When TaWS2Se2 (space group P-6m2) is calculated with PBE (remark: doubtful: it includes the strain energy of another functional's geometry), the formation energy is -0.81 eV/atom.
When CoCuMo2 (space group P3m1) is calculated with MACE-MPA-0 (machine-learned potential), the lowest optical phonon at the zone centre (negative if imaginary) is 12.83 cm⁻¹.
When HfZrTi2W8 (space group P3m1) is calculated with r2SCAN, the volume is 17.8 Å³/atom.
We ran PBEsol on tetragonal HfO2 and found that its density is 10.77 g/cm³, its mean distance to the nearest neighbour is 2.051 Å, its lattice constant a is 3.552 Å, its lattice constant c is 5.147 Å and its shortest distance from Hf to another atom is 2.051 Å. As measured, HfO2 (phase not stated) has a density of 10.1 g/cm³.
We ran PBEsol on NbTi2N3 (space group P-3m1) and found that its density of states within about 0.2 eV of the Fermi level is 0.455 states/eV per atom.
When Ag3Ca3P2Sb (space group P-6) (on the lattice of Ca3Ag3P2As) is calculated with PET-OMat-S (machine-learned potential), the lowest optical phonon at the zone centre (negative if imaginary) is 68.98 cm⁻¹.
When L11 CuNi (space group R-3m) (-2.4% uniaxial strain along [1-100]) is calculated with EAM (force field), the energy relative to the unstrained cell is 3.965 meV/atom and the uniaxial stress, positive in tension is -4.564 GPa.
When half-Heusler MnPtSn (space group F-43m) is calculated with PBE, the magnetic moment is 1.25 μB/atom. As measured, MnPtSn (F-43m) has a saturation moment per atom of 1.17 μB (C1b).
When MnB2 (space group P6/mmm) (at 20 GPa) is calculated with r2SCAN, the density of states within about 0.4 eV of the Fermi level is 0.107 states/eV per atom and the largest spin moment on one atom is 2.713 μB. Experiment gives MnB2 (P6/mmm) at ambient pressure an ordered moment of 2.6 μB (powder, for Mn, neutron diffraction).
When zincblende SiGe (+1.12% shear strain between [110] and [001]) is calculated with PBEsol, the computed band gap is 0.41 eV. When Si0.5Ge0.5 (alloy, amorphous) is measured, the optical gap is 1.45 eV (film, hydrogenated a-Si,Ge:H, about 50 at.% Ge, glow discharge, Tauc plot).
When Zn3Rb2GeAs4 (space group C222) is calculated with PBE, the formation energy is -0.33 eV/atom.
We ran PBE on Ag6GeCrS8 (space group Pm) (remark: doubtful: the gap is so narrow that the bands may be inverted) and found that its electron effective mass is 1.10 m_e.